First-principles data

r2SCAN+rVV10 predicts that Ba3Pd4Sb4 [C2/m] has an intensity reflection coefficient at 450 nm of 31 %, an intensity reflection coefficient at 550 nm of 41 %, an intensity reflection coefficient at 633 nm of 42 % and an intensity reflection coefficient at 650 nm of 43 %. r2SCAN meta-GGA predicts that Sc3NiRh2In3 [P-62m] has a mean imaginary part of the interband dielectric function from 800 to 2500 nm of 33. r2SCAN meta-GGA gives Mo2Co3Ir3 [Pm] a V/N of 13.2 Å³ per atom. r2SCAN meta-GGA predicts that MgTeO4 [P2/c] has a mean Bader effective charge QB of Mg of 1.78 e, a mean Bader effective charge QB of Te of 3.43 e and a mean Bader effective charge QB of O of -1.30 e. r2SCAN meta-GGA predicts that Sr2CaMg2 [P4/mbm] has an ε2^inter(3 eV) of 2.0 and an ε2^inter(5 eV) of 2.6. r2SCAN meta-GGA gives MnCoB3 [Cmcm] (remark: metallic, and in good metals electrons carry most of the heat) a B/G ratio of 1.51, a vl of 8.58 km/s, a speed of sound (transverse waves) of 5.09 km/s, an average sound velocity of 5.64 km/s, a TD of 850 K and a minimum lattice thermal conductivity κ_min of 2.7 W m-1 K-1. r2SCAN meta-GGA gives Zr3RuN [Cmcm] a N quadrupolar coupling constant CQ (absolute value) of 0.266 MHz and a N NQR frequency ν_NQR (highest line) of 0.250 MHz. r2SCAN meta-GGA predicts that BaCa2Ga2Al3 [P6_3/mmc] has a bulk resistivity times mean free path along the axis where the product is largest of 41.4 ×10⁻¹⁶ Ω m². r2SCAN meta-GGA gives TaV5Mo2 [I4/mmm] a C_abs/V of a small sphere in water (400–700 nm) of 11 μm²/μm³ and a C_abs/V of a small sphere in water (700–1350 nm) of 4.6 μm²/μm³. r2SCAN shifted to the HSE06 gap predicts that BaSrYNbO6 [F-43m] has a long-wavelength refractive index of 2.02, a high-frequency dielectric constant of 4.10, an optical constant n at 589 nm of 2.07, an Abbe number Vd of 31, a lowest photon energy with direct absorption coefficient α_dir ≥ 1 μm⁻¹ of 4.81 eV and a computed energy difference ΔE (absorption onset minus band gap) of 0.30 eV. r2SCAN+U gives Rb5Ce2Cl12 [C2/m] a net magnetic moment μ of 0.05 μB/atom. r2SCAN meta-GGA predicts that Ba2CoRhGa6 [R-3m] has a compression modulus of 73 GPa. r2SCAN+rVV10 gives MnSbSe3 [Pnma] a Mn spin moment magnitude (with SOC) of 3.87 μB and a total spin moment M_spin with spin–orbit coupling (SOC) of 4.00 μB per formula unit. In the lab, Zn2TiO4 (cubic inverse spinel, Fd-3m) shows an optical gap of 3.44 eV (direct Tauc plot, phase assigned within multiphase powder, diffuse reflectance Tauc plot). HSE06 hybrid DFT predicts that Zn2TiO4 [C2/m] has a computed band gap of 3.98 eV. r2SCAN meta-GGA predicts that Ru4Rh2Pt3 [C2/m] has an intraband plasma frequency of 5.52 eV, a √⟨v_F²⟩ of 4.12 ×10⁵ m/s, a resistivity–mean free path product (ρλ) of 7.30 ×10⁻¹⁶ Ω m², a minimum plasma energy ħω_p of 5.27 eV, a maximum plasma energy ħω_p of 5.77 eV and a best-axis ρλ of 6.69 ×10⁻¹⁶ Ω m². HSE06 hybrid DFT gives LiCa3SbO6 [R-3c] a computed direct band gap of 5.81 eV, a computed Eg^SOC of 5.48 eV and a computed smallest same-k valence-to-conduction gap with SOC of 5.81 eV. When CdO (Fm-3m) is measured, the bulk modulus is 150 GPa (powder, high-pressure X-ray diffraction). r2SCAN meta-GGA predicts that cadmium oxide [P4_2/mnm] has a compression modulus of 91 GPa. r2SCAN with spin–orbit coupling predicts that Cs2SrAs2O6 [R-3m] has a valence-band spin splitting of 0.00 meV, a valence-band spin-splitting coefficient α of 0.00 eV Å, a spin splitting of the conduction band of 0.00 meV and a CB spin-splitting coefficient α of 0.00 eV Å. r2SCAN+U gives K2Cu3FeF12 [P1] an energy separation between the spin-up and spin-down valence band maxima of 0.18 eV and an opposite-spin conduction band edge above the CBM of 1.91 eV. r2SCAN+U gives CeNiF6 [Fm-3m] a distance to the convex hull of 50 meV atom⁻¹ and a crystal density of 3.62 g/cm3. r2SCAN meta-GGA predicts that Hf2Ti3Ni2 [C2/m] has a rigidity modulus of 41.5 GPa, an elastic modulus of 113 GPa, a ν of 0.36, a crystal density of 8.77 g/cm3, a bulk modulus of 135 GPa and a universal anisotropy index A^U of 2.5. r2SCAN+rVV10 predicts that AgHg2InBr4 [P1] has a V/N of 31.4 Å³ per atom. r2SCAN+rVV10 gives RbMgScTe3 [P2_1/m] a computed band gap of 1.47 eV. r2SCAN+rVV10 predicts that Tl2CdSnBr6 [R3] has an occupation n_6s per Tl atom of 2.0, a mean energy of the filled thallium 6s states measured from the valence band edge of -4.12 eV, an occupation n_6p per Tl atom of 0.8, an occupation n_4d per Cd atom of 10, a mean energy of the filled cadmium 4d states measured from the valence band edge of -8.17 eV and an occupation n_5s per Sn atom of 1.9.